Computed values

| Formula | Symmetry | System | measured | Functional | Remark | Result |
|---|---|---|---|---|---|---|
| stannite Cu2CdGeTe4 | - | - | - | r2SCAN+rVV10 | - | cell volume per atom 28 Å³/atom |
| Gd2SiO5 | P21/c | - | band gap 5.95 eV | HSE06 hybrid DFT | - | theoretical Eg (direct) 6.60 eV |
| Cu2CdSnTe2S2 | No. 5 | (100) face | - | r2SCAN+rVV10 | - | specific surface energy 0.4 J m⁻² |
| FeIn8Ga7Sb16 | I-42m | - | - | r2SCAN+rVV10 | - | B0 50 GPa |
| β-Lu2Si2O7 | - | - | density 6.23 g/cm³ (thortveitite type, monoclinic) | r2SCAN meta-GGA | - | density 6.24 g/cm^3; energy above the lowest-energy combination of other phases -20 meV per atom; cohesion energy 6.93 eV atom⁻¹ |
| Sc5Se2 | No. 15 | (31-1) face | - | r2SCAN meta-GGA | - | specific surface energy 1.1 J m⁻² |
| Ti6CN2 | No. 136 | (110) face | - | r2SCAN meta-GGA | - | work function Φ 3.5 eV |
| RbNi2S2 | No. 139 | - | - | r2SCAN meta-GGA | - | B0 48 GPa |
| NaZnGe | No. 14 | face: (1 0 0) | - | r2SCAN meta-GGA | - | surface energy γ of the (100) face with its energetically favored termination 0.44 J m⁻² |
| SmTiCo11 | No. 44 | (100) face | - | r2SCAN meta-GGA | - | specific surface energy 2.3 J m⁻² |
| trirutile-type Li2GeF6 | - | - | - | HSE06 hybrid DFT | - | theoretical band gap Eg 8.8 eV |
| Lu7FeW8O32 | No. 1 | - | - | r2SCAN+U | - | cell volume per atom 12 Å³/atom |
| Ru2VIn | No. 123 | (110) face | - | r2SCAN meta-GGA | - | specific surface energy 2.0 J m⁻² |
| TaNb3V4O20 | No. 6 | - | - | r2SCAN meta-GGA | - | cell volume per atom 16 Å³/atom |
| NdMoBO6 | No. 14 | - | - | r2SCAN meta-GGA | - | heat of formation -2.8 eV atom⁻¹ |
| TmMg7 | No. 63 | (001) face | - | RPBE | - | ΔE_ads of undissociated H2 at the RPBE level -0.07 eV |
| LaCuOTe | No. 129 | - | - | HSE06 hybrid DFT | - | heat of formation -2.1 eV atom⁻¹ |
| ordered inverse spinel Zn2SnO4 | No. 91 | - | - | r2SCAN meta-GGA | - | cell volume per atom 12 Å³/atom |
| RbNa2P | No. 59 | - | - | r2SCAN+rVV10 | - | theoretical Eg (direct) 0.66 eV |
| Sr3Ge2O7 | P21/c | - | - | HSE06 hybrid DFT | - | theoretical band gap Eg 5.3 eV |
| FeAl3 | No. 136 | - | - | HSE06 hybrid DFT | - | theoretical Eg (direct) 1.34 eV |
| vacancy-ordered double perovskite Cs2ZrCl6 | - | - | - | an optimally tuned hybrid (PBE-based) | - | tuned short-range exact-exchange admixture 43.2 %; spread Ω of the Wannier function used in the optimal tuning 1.87 Å² |
| α-LiAlO2 | R-3m | (10-14) surface | - | HSE06, as a correction to r2SCAN+rVV10 | - | IP_HSE06 7.03 eV; EA (HSE06, most stable surface) -1.47 eV |
| Bi4TeS5 | No. 12 | (201) face | - | r2SCAN+rVV10 | may be polar | specific surface energy 0.3 J m⁻² |
| Y247 (Ba4Y2Cu7O15) | - | - | - | r2SCAN meta-GGA | - | density 6.28 g/cm^3; energy above the lowest-energy combination of other phases 4 meV per atom; cohesion energy 5.05 eV atom⁻¹; density of states at the Fermi level 0.18 per eV per atom |
| Er2CuAl | No. 123 | - | - | r2SCAN meta-GGA | - | B0 75 GPa |
| NaCl-type BaO | - | - | - | r2SCAN for the defects, against the other code's G0W0 band edges | - | Fermi-level limit for hole doping measured upward from the one-shot GW valence band top 0.72 eV; n-type pinning energy below the G0W0 conduction band minimum -0.63 eV |
| Nb3Mo3AlSn | No. 146 | (21-31) face | - | r2SCAN meta-GGA | - | specific surface energy 2.5 J m⁻² |
| Ti3Ni7 | No. 12 | oxygen interstitial | - | r2SCAN meta-GGA | - | binding energy of a single interstitial O atom 2.69 eV; change in cell volume induced by one extra oxygen atom 8.1 Å3; Δμ_tot of the cell upon incorporation of a single O atom 0.00 μ_B |
| K2Cd2O3 | No. 14 | - | - | G0W0@r2SCAN | - | theoretical smallest vertical QP gap minus fundamental QP gap (G₀W₀ without e–h interaction) 0.00 eV |
| K2InBi | No. 57 | (110) face | - | r2SCAN meta-GGA | - | adsorption energy of intact H2O (r²SCAN) -0.72 eV |
| Sc5Bi4Se | No. 87 | - | - | r2SCAN+rVV10 | - | density 7.44 g/cm^3; energy above the lowest-energy combination of other phases 31 meV per atom; cohesion energy 4.43 eV atom⁻¹; density of states at the Fermi level 0.30 per eV per atom |